Calculated properties

monoclinic Ti₂HgCl₄ (No. 12), pressure: 0.5 GPa / HSE06+D3(BJ) / calculated Eg^dir: 0.910 eV
cubic NiAlGe (No. 216), pressure: 12 GPa / DFT (LDA) / minimum optical phonon frequency ω_min at the Γ point (imaginary modes negative): 245.5 1/cm
monoclinic BiSI (No. 11), constrained to the BiSBr lattice / HSE06+D3 (remark: without LO-TO splitting) / highest-frequency Γ mode without LO–TO splitting: 269 1/cm; vs experimental value: BiSI (orthorhombic paraelectric, Pnma): highest zone-centre phonon = 285 cm⁻¹ (film, Raman)
orthorhombic LaBi₂ (No. 62) / TASK / mean density of states in a window of roughly ±0.4 eV centred on EF: 0.438 states/eV per atom
tetragonal BaAu₂GaGe (No. 119), (110) biaxial strain, ε = -2.25% / DFT-r2SCAN / strain component in the direction normal to (110): 3.291 %
orthorhombic BaSi₂, (010) biaxial strain, ε = +1.6% / DFT-r2SCAN / lattice parameter along the a axis: 9.193 Å / unit-cell parameter b: 6.679 Å / c-axis lattice parameter: 11.79 Å / theoretical density: 3.552 g/cc / mean nearest-neighbour (NN) spacing: 2.741 Å / shortest Si nearest-neighbour distance: 2.391 Å; vs experimental value: BaSi2 (Pnma): a = 8.92, b = 6.75, c = 11.57 Å (diffraction, on the paper's own axes); unstrained BaSi2 (orthorhombic BaSi2 type, Pnma): density = 3.54 g/cm³
Ti3Ir2NiGa2Al (Amm2) / SOGGA11 / average volume per atom: 15.3 Å³ per atom
trigonal CsRbZn₂Sb₂ (No. 164) / PBEsol+D3(BJ) / calculated energy band gap: 0.57 eV
cubic Sr₃AlO (No. 221) / DFT (LDA) / average volume per atom: 25.7 Å³ per atom
cubic TaCr₂Mn (No. 216) / MACE-MPA-0 (machine-learned potential) / longitudinal sound velocity vl (polycrystalline): 5.578 km s⁻¹ / transverse sound velocity vt of the polycrystalline aggregate: 2.916 km s⁻¹ / Debye temperature (elastic): 410.0 K
rhombohedral LiRuBr₆ (No. 148) / DFT-PBEsol (remark: not the ground state; doubtful) / minimum optical phonon frequency ω_min at the Γ point (imaginary modes negative): 61.54 1/cm
orthorhombic SrHfO₃ (No. 63), (010) biaxial strain, ε = +1.5% / HSE06+BSE / n_BSE(589 nm): 2.109